Simulation summary

## calcium titanate (CaTiO3) in No. 221, at the lattice parameters of SrTiO3
GGA-PBEsol results
remark: without LO-TO splitting
highest zone-center phonon frequency: 537 cm-1

## CoB in Cmcm, +1.2% uniaxial strain along [100]
PET-OMat-S (machine-learned potential) results
remark: without LO-TO splitting
highest zone-center phonon frequency: 690 cm-1

## α-cristobalite germanium dioxide, (001) plane strained biaxially by +1.2%
GGA-PBEsol results
remark: without LO-TO splitting
highest zone-center phonon frequency: 909 cm-1
experiment: unstrained GeO2 (rutile-type, P42/mnm): highest zone-centre phonon = 873 cm⁻¹ (300 K, micro-Raman spectroscopy)

## ordered Sn0.25Si0.75 in No. 156
PET-OMAD-S (machine-learned potential) results
remark: without LO-TO splitting
highest zone-center phonon frequency: 443 cm-1

## ruthenium (Ru)
GGA-PBEsol results
remark: without LO-TO splitting
highest zone-center phonon frequency: 268 cm-1

## GeTiO3 in No. 148
GGA-PBEsol results
remark: without LO-TO splitting
highest zone-center phonon frequency: 676 cm-1

## ordered Sc0.125Al0.875N in No. 6
GGA-PBE results
remark: without LO-TO splitting
highest zone-center phonon frequency: 792 cm-1

## ordered KCl0.5Br0.5 in No. 123
GGA-PBE results
remark: without LO-TO splitting
highest zone-center phonon frequency: 131 cm-1

## LaAgHf2O6 in No. 123
MACE-MPA-0 (machine-learned potential) results
remark: without LO-TO splitting
highest zone-center phonon frequency: 752 cm-1

## CoNiSi in No. 216
GGA-PBEsol results
remark: without LO-TO splitting
highest zone-center phonon frequency: 335 cm-1

## B2 SiCo
MACE-MPA-0 (machine-learned potential) results
remark: without LO-TO splitting
highest zone-center phonon frequency: 296 cm-1
experiment: SiCo (P213): highest zone-centre phonon = 420 cm⁻¹ (single crystal, infrared reflectivity)

## 4H-silicon carbide, initial space group P63mc, form 1
GGA-PBEsol results
remark: without LO-TO splitting
highest zone-center phonon frequency: 906 cm-1
experiment: SiC (3-layer polytype, F-43m): highest zone-centre phonon = 795 cm⁻¹ (Raman)